Computed values

GGA-PBEsol run on Cu1 O6 V2 [No. 2] finished: formation energy = -2.0 eV/atom
MACE-MPA-0 (machine-learned potential) run on As2 In4 P1 Sb1 [No. 6] finished: formation energy = -0.2 eV/atom
PET-MAD-S 1.6 (machine-learned potential) run on As1 Nb4 P3 [No. 5] finished: formation energy = -1.0 eV/atom
r²SCAN+D4 run on S3 Sb4 Se3 [No. 11] (remark: doubtful: it includes the strain energy of another functional's geometry) finished: formation energy = -0.3 eV/atom
GGA-PBE run on PtPb [P63/mmc] finished: formation energy = -0.2 eV/atom [experimental value: formation enthalpy = -69 kJ/mol (give or take 0.034, by direct synthesis calorimetry)]
GGA-PBE run on Ga3P2N [Cc] finished: formation energy = -0.3 eV/atom
MACE-MPA-0 (machine-learned potential) run on Al1 Ga2 In3 O12 Zn3 [No. 8] finished: formation energy = -1.9 eV/atom
PBE+D3(BJ) run on Al2 Cl1 P1 [No. 31], isolated sheet, layer number N = 1 finished: formation energy = -0.6 eV/atom
MACE-MPA-0+D3(BJ) (machine-learned potential) run on beta-tridymite SiO2 finished: formation energy = -3.0 eV/atom [experimental value: SiO2 (alpha quartz, P3121): formation enthalpy = -910.7 kJ/mol (single crystal, 298.15 K)]
LDA run on SnGeS2 [Pmc21], sheet, 1 layer (remark: doubtful: it includes the strain energy of another functional's geometry) finished: formation energy = -0.3 eV/atom
GGA-PBEsol run on InGaAl4P4As2 [C2] finished: formation energy = -0.4 eV/atom
GGA-PBE run on Co1 Fe2 Ni1 [No. 123] finished: formation energy = 0.0 eV/atom
GGA-PBE run on Ga1 In1 O3 [No. 8] finished: formation energy = -1.6 eV/atom
PET-OMAD-S (machine-learned potential) run on N2 Nb1 Ta1 [No. 187] finished: formation energy = -1.3 eV/atom
GGA-PBEsol run on InAlO3 [Cm] finished: formation energy = -2.2 eV/atom
PET-MAD-S 1.6 (machine-learned potential) run on D022 NbPd3 [No. 139] finished: formation energy = -0.4 eV/atom
PET-OMat-S (machine-learned potential) run on Ag3 Au2 Pt1 [No. 5] finished: formation energy = 0.0 eV/atom
r²SCAN run on Ge1 Mg2 O6 Ti1 [No. 146] (remark: doubtful: it includes the strain energy of another functional's geometry) finished: formation energy = -2.8 eV/atom
BLYP run on Al1 Ti1 [No. 187] (remark: doubtful: it includes the strain energy of another functional's geometry) finished: formation energy = -0.2 eV/atom [experimental value: Al1 Ti1 (P4/mmm): formation enthalpy = -73 kJ/mol, or -0.38 eV/atom]
PBEsol+D3(BJ) run on B2 H2 In2 K1 O18 P4 Rb1 [No. 1] finished: formation energy = -2.2 eV/atom
MACE-MPA-0 (machine-learned potential) run on Co1 Si1 V1 [No. 216] finished: formation energy = -0.5 eV/atom
revPBE+D3(BJ) run on Al1 Mg3 [No. 194] finished: formation energy = 0.0 eV/atom
GGA-PBE run on cerussite (PbCO3) finished: formation energy = -1.4 eV/atom [experimental value: formation enthalpy = -699.2 kJ/mol (cerussite, 298.15 K)]
vdW-DF-cx run on theta-Al2Cu (remark: doubtful: it includes the strain energy of another functional's geometry) finished: formation energy = -0.1 eV/atom [experimental value: formation enthalpy = -40.2 kJ/mol (θ)]